Computed values

CaCO3 (P6322, #182) by r²SCAN → volume 12 Å³ per atom [observed: CaCO3 (R-3c): volume = 12.25 Å³/atom (diffraction)]
TaMn2Pt3Sb3 (Imm2, #44) by r²SCAN → net moment 0.0 μB per atom
FePdOCl3 (Pmn21) by r2SCAN+U+rVV10 → calculated least direct gap 1.02 eV
Ti3Ru3Ge2Si (P-62m, #189) by r²SCAN → volume 15 Å³ per atom
Ba2YInTe5 (Cmc21, #36) by HSE → calculated least direct gap 1.41 eV [observed: band gap = 1.36 eV (powder, diffuse reflectance)]
HoOsB2 (Pnma, #62) by GGA-PBE → shear modulus 130 GPa, Young's modulus 324 GPa
La2GaGe2 (Amm2, #38) by r²SCAN → volume 25 Å³ per atom
LuAgGa (P-62m) by r²SCAN → net moment 0.0 μB per atom
NaIrO3 (R-3, #148) by r2SCAN+rVV10 → largest atomic moment 0.44 μB, magnetisation 0.00 T, lead of parallel spins over the best other order -16 meV per magnetic atom
LiSrGdTe3 (Cmcm, #63) by GGA-PBE → calculated least direct gap 0.84 eV
BaMnS2 (Pnma) by r²SCAN → largest atomic moment 4.01 μB, magnetisation 0.00 T, lead of parallel spins over the best other order -152 meV per magnetic atom
Sr3Fe2O5Br2 (I4/mmm, #139) by r2SCAN+rVV10 → net moment 0.0 μB per atom
Ra2SbBr (I41/amd, #141) by HSEsol → energy of formation -1.6 eV per atom
MgNi2Sn2 (P-3m1) by r²SCAN → shear modulus 57 GPa, Young's modulus 145 GPa
NaTl2CoCl6 (Fm-3m, #225), spin-paired calculation by r2SCAN+rVV10 → energy of formation -1.3 eV per atom
Sn2C8(P2O7) (P-3, #147) by r2SCAN+rVV10 → energy of formation -1.2 eV per atom
MgNiO3 (R-3), no spin by r²SCAN → energy of formation -1.7 eV per atom
RbKNb2O6 (P4mm) by r²SCAN → volume 13 Å³ per atom
YCrO4 (I41/amd, #141) by r²SCAN → largest atomic moment 0.80 μB, magnetisation 0.15 T, size of the spin polarisation at Fermi level 100 %, lead of parallel spins over the best other order 18 meV per magnetic atom
Y3Bi5Se12 (R3m, #160) by r2SCAN+rVV10 → volume 29 Å³ per atom
ZrCu (P21/m, #11) by r²SCAN → net moment 0.0 μB per atom
HgAuSCl (P21/m, #11) by r²SCAN → net moment 0.0 μB per atom
BaMnSbF (P4/nmm, #129) by r²SCAN → energy of formation -2.1 eV per atom
Gd3Rh2In4 (P-62m, #189) by r²SCAN → energy of formation -0.7 eV per atom
LiAuS (Cmme, #67) by r2SCAN+rVV10 → density 6.98 g/cm³, energy above competing phases 17 meV/atom, cohesive energy 3.61 eV/atom
NdTi3Sb4 (Fmmm, #69) by GGA-PBE → energy of formation -0.7 eV per atom
CaCo2O4 (Pnma, #62) by r2SCAN+U → net moment 0.0 μB per atom
Lu2HgTe4 (P2/m, #10) by r2SCAN+rVV10 → volume 34 Å³ per atom
triclinic Mg2B2O5 by r²SCAN → shear modulus 66 GPa, Young's modulus 170 GPa [observed: Mg2B2O5 (phase not stated): Young's modulus = 264.6 GPa (single crystal, whisker, along whisker axis)]
Li2AgLuCl6 (P312, #149) by r²SCAN → energy of formation -1.9 eV per atom
LaSc(BO3)2 (R-3c, #167) by r²SCAN → density 4.24 g/cm³, cohesive energy 7.04 eV/atom
NaVO2 (I41/a, #88) by r2SCAN+U → largest atomic moment 1.52 μB, magnetisation 0.00 T, lead of parallel spins over the best other order -12 meV per magnetic atom [observed: NaVO2 (C2/m): ordered moment = 0.98 μB (powder, for V)]